First-principles data

| formula | space group | system | functional | remark | result | experimental value |
|---|---|---|---|---|---|---|
| Pd2MnSb | P4/mmm | magnetic moments reversed on every other (110) plane | GGA-PBE | - | electronic density of states near the Fermi level (within about 0.4 eV) 0.598 states/eV per atom; maximum spin magnetic moment on a single atom 3.905 μB; energy difference ΔE with respect to the ferromagnetically initialised state -103.2 meV per Mn atom | Pd2MnSb (Fm-3m): ordered moment = 4.4 μB (for Mn, magnetic and neutron diffraction study) |
| PdFe2Ru | P4/mmm | P = 6 GPa | GGA-PBE | doubtful | electronic density of states near the Fermi level (within about 0.4 eV) 1.254 states/eV per atom; maximum spin magnetic moment on a single atom 2.745 μB | - |
| Mo2WTaSi8 | Cmm2 | P = 3 GPa | r2SCAN+rVV10 | - | electronic density of states near the Fermi level (within about 0.4 eV) 0.220 states/eV per atom | - |
| Ga7Cs | R-3m | uniaxial strain ∥ [1-100]: -4.5%, transverse dimensions constant | GGA-PBEsol | - | electronic density of states near the Fermi level (within about 0.4 eV) 0.150 states/eV per atom; strain energy 13.56 meV per atom; stress along the uniaxial loading direction (positive for tension) -4.383 GPa | - |
| CuLa2Ba2O6 | I4/mmm | - | vdW-DF-C09 | doubtful | electronic density of states near the Fermi level (within about 0.4 eV) 0.099 states/eV per atom | - |
| InMn3C | Pm-3m | magnetic moments reversed on every other (111) plane | r²SCAN | - | electronic density of states near the Fermi level (within about 0.4 eV) 0.810 states/eV per atom; maximum spin magnetic moment on a single atom 2.356 μB | - |
| WZrN2 | P-6 | -3% biaxial strain parallel to (0001), zero out-of-plane strain | GGA-PBE | - | electronic density of states near the Fermi level (within about 0.4 eV) 0.152 states/eV per atom; strain energy 47.51 meV per atom; mean in-plane stress (negative in compression) -22.40 GPa | - |
| Lu2CuGa8 | P4/mmm | - | PW91 | - | electronic density of states near the Fermi level (within about 0.4 eV) 0.373 states/eV per atom | - |
| Os2TiHfAs2 | Amm2 | (100)-plane biaxial strain: +1% | DFT-LDA | doubtful: the average over energy may be far from the value at the Fermi level itself, and can even change the other way | electronic density of states near the Fermi level (within about 0.4 eV) 0.595 states/eV per atom | - |
| ZnFeTe2 | P-4m2 | +1.2% [110] uniaxial strain | rev-vdW-DF2 | doubtful | electronic density of states near the Fermi level (within about 0.4 eV) 0.807 states/eV per atom | - |
| Ga3Te2S | P-3m1 | P3m1 chemical order, 17% hetero-pairs | SCAN | doubtful: a label or description may not fit the structure that was computed | electronic density of states near the Fermi level (within about 0.4 eV) 0.361 states/eV per atom | - |
| HfNbTi2O8 | Cmmm | - | GGA-PBE | doubtful | electronic density of states near the Fermi level (within about 0.4 eV) 0.337 states/eV per atom; spin polarization near the Fermi level 46.44 % | - |
| Ti5HfC3N3 | Cm | - | GGA-PBEsol | - | electronic density of states near the Fermi level (within about 0.4 eV) 0.301 states/eV per atom | - |
| CuRh2O4 | Fd-3m | at 9 GPa | GGA-PBE | doubtful: the average over energy may be far from the value at the Fermi level itself, and can even change the other way | electronic density of states near the Fermi level (within about 0.4 eV) 0.593 states/eV per atom; spin polarization near the Fermi level -46.49 % | - |
| WTiNb2O8 | Cm | -0.75% [001] uniaxial strain | GGA-PBE | - | electronic density of states near the Fermi level (within about 0.4 eV) 0.331 states/eV per atom | - |
| FePd3 | P4/mmm | - | GGA-PBEsol | not the ground state | electronic density of states near the Fermi level (within about 0.4 eV) 1.086 states/eV per atom; maximum spin magnetic moment on a single atom 3.327 μB | FePd3 (Cu3Au type, Pm-3m): ordered moment = 2.7 μB (for Fe) |